Benchmark for Na2Mg(PO4)F (Pbcn)

### Volume
| source | value | notes |
|---|---|---|
| r²SCAN | 11.49 Å³/atom | calculated |
| experiment | 11.78 Å³/atom | diffraction |